Computed values

Crystal	Symmetry	Theory	Result	experiment
Pt3Zn	I4/mmm	r²SCAN	plasma frequency ω_p 3.74 eV; rms electron group velocity at E_F 3.32 ×10⁵ m/s; resistivity–mean free path product (ρλ) 13.0 ×10⁻¹⁶ Ω m²; minimum unscreened plasma frequency 2.32 eV; maximum plasma frequency 4.27 eV; ρλ product along the best axis 9.77 ×10⁻¹⁶ Ω m²	-
Ag3Zn2In	Pmmn	r²SCAN	unscreened plasma energy of the conduction electrons 7.63 eV; smallest principal value of unscreened ħω_p 7.16 eV; lowest volume plasmon energy E_p 9.07 eV; Q_LSP (−ε′/ε″) at 633 nm 0.78; total solar absorptance of an opaque surface 21 %; luminous transmittance of a 10 nm thick film 19 %	-
C10H18Al2N2O12	C2	r2SCAN+rVV10 shifted to the HSE06 gap	refractive index at 589 nm at 35° to the c axis 1.60; refractive index for 589 nm light polarised parallel to the b-axis 1.62; refractive index at 589 nm in a direction 12° from the a axis 1.63	-
Si-III	-	r²SCAN	minimum Si–Si interatomic distance 2.32 angstrom	-
TaIrPd2	Amm2	r²SCAN	CIELAB lightness L* 81; a* value -1; CIELAB b* 0.00; C* (CIELAB color) 1	-
Nb4CuC2S	P-6m2	r²SCAN	principal EFG component V_zz at the S site 3.55 ×10²¹ V/m²; asymmetry parameter η of the S EFG tensor 0.00; S quadrupolar coupling constant C_Q (absolute value) 5.95 MHz; highest nuclear quadrupole resonance frequency of sulfur 2.98 MHz	-
Zr4AlN2	Cmcm	r²SCAN	electron occupation of the 4d subshell per zirconium atom 2.8; normalized first moment of the occupied Zr 4d projected density of states about E_F -2.58 eV; electron occupation of the 3p subshell per aluminum atom 2.4; normalized first moment of the occupied Al 3p projected density of states about E_F -2.29 eV; electron occupation of the 2p subshell per nitrogen atom 4.1; normalized first moment of the occupied N 2p projected density of states about E_F -4.87 eV	-
Rh	Fm-3m	r²SCAN	11 component of the elastic stiffness tensor in Voigt notation 447 GPa; 12 component of the elastic stiffness tensor in Voigt notation 202 GPa; 44 component of the elastic stiffness tensor in Voigt notation 196 GPa	C11 412.6 GPa (single crystal, 300 K), C12 194 GPa (fcc, 300 K), C44 184 GPa (single crystal)
MoMnFe	Imma	r²SCAN	average Mo Bader charge 0.31 e; average Mn Bader charge 0.06 e; average Fe Bader charge -0.37 e	-
K4(H3AsO4)(HSO4)2(SO4)	P-1	r²SCAN	electron DOS effective mass 1.0 m0; effective density of states in the conduction band at 300 K 2.5e+19 cm⁻³; gap to the next-higher conduction band 0.42 eV; valence band DOS mass 34 m0; effective density of states at the valence band edge at 300 K 4.9e+21 cm⁻³; valence-band separation E_v1 − E_v2 0.00 eV	-
Mg8Ag6Al	R-3	r²SCAN	C_abs/V of a small sphere in water (400–700 nm) 19 μm²/μm³; C_abs/V of a small sphere in water (700–1350 nm) 3.8 μm²/μm³	-
Sr13Al14	C2/m	r²SCAN	calculated electronic band gap 0.00 eV	-
MgSbSe2Br	C2/m	HSE	calculated electronic band gap 2.24 eV	-
La2Pt3AuZn4	P-4m2	r²SCAN	11 component of the elastic stiffness tensor in Voigt notation 118 GPa; 12 component of the elastic stiffness tensor in Voigt notation 95.4 GPa; 13 component of the elastic stiffness tensor in Voigt notation 114 GPa; 33 component of the elastic stiffness tensor in Voigt notation 136 GPa; 44 component of the elastic stiffness tensor in Voigt notation 26.2 GPa; 66 component of the elastic stiffness tensor in Voigt notation 0.6 GPa	-
CaSnSb	P4/nmm	r2SCAN+rVV10	N(E_F) 0.27 per eV per atom	-
La4IrSn	P2_1/m	r²SCAN	electron occupation of the 5s subshell per tin atom 1.4; normalized first moment of the occupied Sn 5s projected density of states about E_F -6.98 eV; electron occupation of the 5p subshell per tin atom 3.0; normalized first moment of the occupied Sn 5p projected density of states about E_F -1.59 eV	-
Cr3Ti4(PO4)6	P-1	HSE	calculated minimum direct band gap 2.72 eV	-
VFeCo2	R-3m	r²SCAN	plasma frequency ω_p 3.02 eV; rms electron group velocity at E_F 2.26 ×10⁵ m/s; resistivity–mean free path product (ρλ) 15.1 ×10⁻¹⁶ Ω m²; minimum unscreened plasma frequency 3.02 eV; maximum plasma frequency 3.04 eV; ρλ product along the best axis 14.3 ×10⁻¹⁶ Ω m²	-
PtAg4Au	P4/mmm	r²SCAN	CIELAB lightness L* 86; a* value 2; CIELAB b* 10; C* (CIELAB color) 10	-
CaY3S4	Pmmm	r²SCAN	principal EFG component V_zz at the Ca site -0.67 ×10²¹ V/m²; asymmetry parameter η of the Ca EFG tensor 0.16; Ca quadrupolar coupling constant C_Q (absolute value) 0.664 MHz; highest nuclear quadrupole resonance frequency of calcium 0.142 MHz	-
Cs2CoI4	Pnma	r2SCAN+U+rVV10	magnetic moment 0.00 μ_B/atom	-
Pd2BiAs	P2_1/c	r²SCAN	N(E_F) with SOC 0.44 per eV per atom	-
Fe2PtCu	P4/mmm	r²SCAN	imaginary part of the interband dielectric function at 3 eV 13; imaginary part of the interband dielectric function at 5 eV 6.6	-
SbSe2	Cm	r2SCAN+rVV10	electron band mass 0.21 m0	-
LaFeGa2	Cmcm	r2SCAN + spin-orbit coupling	magnetic anisotropy constant K 0.77 MJ/m³; magnetocrystalline energy 0.39 meV per magnetic atom	-
Rb2Pt(IO3)6	R-3	r²SCAN	B/G ratio 1.33; longitudinal sound velocity v_L 3.23 km/s; transverse speed of sound 1.98 km/s; Debye sound velocity v_D 2.18 km/s; T_Debye 258 K; minimum phonon thermal conductivity 0.63 W/(m·K)	-
Hf10Ga6N	P-31m	r²SCAN	C_abs/V of a small sphere in water (400–700 nm) 15 μm²/μm³; C_abs/V of a small sphere in water (700–1350 nm) 5.9 μm²/μm³	-
TlPbUCl6	P-31c	r2SCAN+U	magnetic moment 0.33 μ_B/atom	-
YbPdZn	Pnma	r²SCAN	mean Bader basin volume V_Bader of Yb 16.5 Å^3; mean Bader basin volume V_Bader of Pd 24.4 Å^3; mean Bader basin volume V_Bader of Zn 16.9 Å^3	-
BaLaPt2	R-3m	r²SCAN	real part of the dielectric constant at a wavelength of 633 nm 3.0; imaginary dielectric function ε_2(633 nm) 11	-
Y5Ir4Au	P4/mmm	r²SCAN	CIELAB lightness L* 76; a* value 12; CIELAB b* 19; C* (CIELAB color) 23	-
LaCmZr2O7	Imma	r²SCAN	splitting between the top valence band and the next same-spin band 0.36 eV	-